DFT results

rocksalt lead(II) telluride by r²SCAN, Reuss's bound at 300 K => Reuss bulk modulus at 300 K by r2SCAN 38.6 GPa [lab value: bulk modulus 45.6 GPa (rock salt, 0 K, ultrasonic wave velocity in single crystal)]
ScTi2N3 (No. 164) by r²SCAN, Reuss's bound at 300 K => Reuss bulk modulus at 300 K by r2SCAN 255.6 GPa
Th2C2As (No. 15) by r²SCAN, Reuss's bound at 300 K => Reuss bulk modulus at 300 K by r2SCAN 103.4 GPa
SrMg2Bi2 (No. 164) by r²SCAN+rVV10, Reuss's bound at 300 K => Reuss bulk modulus at 300 K by r2SCAN 36.3 GPa
GdNi3Al9 (R32) by r²SCAN, Reuss's bound at 300 K => Reuss bulk modulus at 300 K by r2SCAN 107.9 GPa
B2 TiFe by r²SCAN, Reuss's bound at 300 K => Reuss bulk modulus at 300 K by r2SCAN 200.7 GPa
LiAg3O2 (Ibam) by r²SCAN, Reuss's bound at 300 K => Reuss bulk modulus at 300 K by r2SCAN 73.0 GPa